LDA gives ordered Zr$_{0.5}$Ti$_{0.5}$O$_2$ (space group #4) a calculated E$_g$^dir of 2.561 eV. In the lab, Zr0.5Ti0.5O2 (alloy, Pbcn) shows a band gap of 3.65 eV (diffuse reflectance at room temperature).

HSE06 predicts that an ultrathin sheet of SnPtS$_4$ (uniaxial strain ε$_{xx}$ = +1%, x ∥ shortest lattice vector) has a calculated E$_g$^dir of 2.638 eV.

TPSS predicts that Li$_2$TaNbO$_6$ (space group #146) has a calculated E$_g$^dir of 3.635 eV.

revPBE gives Ti2GeO6 (space group C222) a calculated E$_g$^dir of 3.597 eV.